DFT results

| Compound | Symmetry | Theory | Volume [Å3/atom] | observed |
|---|---|---|---|---|
| Na4Al2Sc2Te5Se3 | Cm | GGA-PBEsol | 25.5 | - |
| full-Heusler ScPd₂Sn | - | PET-OMat-S (machine-learned potential) | 17.9 | volume 17.19 Å³/atom (diffraction) |
| NbCoPb | F4̄3m, cubic | HISS | 17.6 | - |
| RhPt8Pd2 | C2/m | SevenNet-l3i5 (machine-learned potential) | 15.5 | - |
| Ag₂Zn₈Ga | C2/m, monoclinic | GGA-PBEsol | 14.9 | - |
| PdInPb | Ima2, orthorhombic | LAK | 24.0 | - |
| Ti4TaMo3C6 | P1 | PET-MAD-S 1.6 (machine-learned potential) | 11.7 | - |
| Ba₂TeH₂ | I4/mmm, tetragonal | HSE06 hybrid DFT | 26.8 | - |